First-principles data

trigonal ordered GaSb₀.₅As₀.₅ (space group P3m1), neutral Sb vacancy (site 1 of 3), 36-atom cell, from the pure elements | PBE (remark: doubtful) | formation enthalpy 2.3 eV
NbWCN (space group P3m1) | PBE | lattice constant a 2.963 Å | length of lattice vector c 17.22 Å
Ag2ClBr (space group R-3m), (11-20) surface, 5.9 Å film | PBEsol | E_vac − E_CBM 4.9 eV
tetragonal LaFeSi (space group P4/nmm), Zn dopant on a Fe site, 1 in 8 | SevenNet-0 (machine-learned potential) | ΔE_sub 0.6 eV
YSc2N3 (space group Immm) | r2SCAN | enthalpy of formation -2.1 eV per atom
hexagonal Mg₂AuAgZn₂ (space group P-6m2), Cd dopant on a Zn site (next to 3 Au), 1 in 12 | PBE | N(E) within ~0.4 eV of E_F 0.262 states/eV per atom
α-titanous chloride, freestanding sheet, 2 layers | PBE+D3(BJ) | electron work function 5.2 eV
cubic cobalt metal (Co) (space group Fm-3m) | optB88-vdW | average volume per atom 11 Å^3/atom [experiment: volume 11.13 Å³/atom (diffraction)]
cubic Hf₄Co₇Ge₆ (space group Im-3m), neutral Co vacancy (4-fold site), 34-atom cell | LAK | N(E) within ~0.4 eV of E_F 0.449 states/eV per atom
trigonal In₂AlN₃ (space group P3m1), C dopant on a N site (site 1 of 6), 5.56% C | PBE | maximum site-projected spin moment 0.140 μB
orthorhombic SiCO₄ (110) surface (space group C222₁), 4.4 Å film | PBE | ionization potential 8.5 eV
Sn₂GeS₂Se₄, neutral Sn antisite on the Se site (site 3 of 4) in a sheet, 27-atom cell, from the pure elements | MACE-MPA-0+D3(BJ) (machine-learned potential) | formation enthalpy 0.3 eV